Simulation summary

With DFT (PBEsol), we obtain for LaPtGe3 (100) in P2/m, No. 10 (8.5 Å film) a mean density of states in a window of roughly ±0.2 eV centred on E_F of 0.495 states/eV per atom.
Calculations on LaOs2GaCuC in P4mm, No. 99 with DFT (PBEsol) yield a calculated bandgap of 0.00 eV.
Calculations on MgAl2SnAs4 in I-42m, No. 121 with DFT (PBEsol) yield a direction-averaged hole mass m_h (harmonic mean) of 0.189 m₀, an isotropic shear modulus μ (Hill approximation) of 28.73 GPa, a Young's modulus E in the Hill approximation of 74.55 GPa, an elastic modulus C11 of 86.15 GPa, an elastic modulus C12 of 48.93 GPa and an elastic modulus C13 of 48.58 GPa.
With DFT (PBEsol), we obtain for Ca2CuNiSi4 in Imm2, No. 44 a longitudinal wave speed c_L in a polycrystal of 6.176 km s⁻¹, a transverse sound velocity v_t of the polycrystalline aggregate of 3.482 km s⁻¹ and a θ_D from the mean sound velocity of 445.6 K.
With TASK, we obtain for NaLiMnI4 in I-4, No. 82 a direction-averaged hole mass m_h (harmonic mean) of 1.456 m₀ and a maximum site-projected spin moment of 4.568 Bohr magnetons.
Calculations on ordered Ga0.5Al0.5Sb (110) in I-42d, No. 122 (13.0 Å film) with DFT-LDA (remark: doubtful: it includes the strain energy of another functional's geometry) yield a surface energy σ of 0.69 J/m2.
With r²SCAN+rVV10, we obtain for Sb2AsTe2 in C2/m, No. 12 (remark: doubtful: it includes the strain energy of another functional's geometry) a formation energy per atom of -0.05 eV/atom.
Calculations on PdAg5Sn2 in P3m1, No. 156 with hybrid DFT (HSE06) yield a formation energy per atom of -0.01 eV/atom.
In the lab, YAu (Pm-3m) shows a volume of 22.54 Å³/atom (diffraction). Calculations on YAu in Cmcm, No. 63 with DFT (r2SCAN) yield a V/N of 23.8 Å3/atom.
Calculations on a neutral S antisite on the Te site (S(Te)) (site 1 of 2) in ordered CdS0.25Te0.75 in P-4m2, No. 115 (32-atom cell, from the pure elements) with MACE-MPA-0 (machine-learned potential) yield a defect formation enthalpy ΔH_f of -0.16 eV.
With PBEsol+DMFT, we obtain for a (001)-oriented film of Rh2Ni3 (about 13 Å thick ({110} on the underlying cubic axes)) a largest long-lived d-shell local moment in the paramagnetic state of 0.510 Bohr magnetons, an instantaneous d-shell moment (maximum over sites) of 1.256 Bohr magnetons and a quasiparticle mass enhancement of 1.824.
With MACE-MPA-0 (machine-learned potential), we obtain for a neutral Bi antisite on the Sb site (Bi(Sb)) in Pt2BiSb in P-6m2, No. 187 (32-atom cell, from the pure elements) a defect formation enthalpy ΔH_f of 0.18 eV.
Calculations on In5Ga3Te4Se4 in Cm, No. 8 with PET-MAD-S 1.6+D3(BJ) (machine-learned potential) yield a lowest zone-centre optic mode frequency (negative when imaginary) of 23.08 cm⁻¹.
Calculations on CuZnBi in F-43m, No. 216 with MS2 yield a mean density of states in a window of roughly ±0.4 eV centred on E_F of 0.314 states/eV per atom.
Calculations on an Au substitutional on Pd (Au(Pd)) (site 2 of 3) in Ca4Pd3Sb8 in P-4m2, No. 115 (1 in 6) with mBEEF (remark: doubtful: it includes the strain energy of another functional's geometry) yield an energy of substitution of 0.66 eV.
With PET-OMat-S (machine-learned potential), we obtain for Co3SiGe2 in P-3m1, No. 164 a transverse sound velocity v_t of the polycrystalline aggregate of 1.662 km s⁻¹ and a θ_D from the mean sound velocity of 246.0 K.
Calculations on SrRuCoAs2 in I-4m2, No. 119 with SCAN+rVV10 yield a mean density of states in a window of roughly ±0.4 eV centred on E_F of 0.397 states/eV per atom.
With MACE-MPA-0 (machine-learned potential), we obtain for W substituting for Cu in CuBC4N4 in P-43m (1 in 4) an energy of substitution of 2.09 eV.
Calculations on a Sn substitutional on As (Sn(As)) in In2Ga4As3Sb3 in P31m, No. 157 (1 in 9) with SCAN+rVV10 yield a calculated HOMO-LUMO energy gap ΔE_HL of 0.000 eV.
With DFT (r2SCAN), we obtain for a neutral Sb vacancy in Pd3Sb2S2 in I213 (28-atom cell, from the pure elements) a defect formation enthalpy ΔH_f of 0.48 eV.
Calculations on the (010) surface of Pb3SnS4 in C2/m (6.2 Å film) with DFT (r2SCAN) yield a mean nearest-neighbour (NN) spacing of 2.693 Å, a height difference between the highest and lowest nuclei in the film of 4.098 Å and a smallest interatomic separation of 2.520 Å.
With rVV10, we obtain for a P substitutional on Se (P(Se)) in WSeTe in Pmmn, No. 59 (1 in 8) a calculated width of the largest electronic gap close to E_F of 0.402 eV and a calculated HOMO-LUMO energy gap ΔE_HL of 0.000 eV.
Calculations on MnCu4S5 (100) in I-4, No. 82 (8.1 Å film) with DFT (PBEsol) yield a work function of 5.53 eV.
Calculations on the (010) surface of Mg2CdS2Se in Cmc21 (7.1 Å film) with HISS yield a calculated bandgap of 3.94 eV.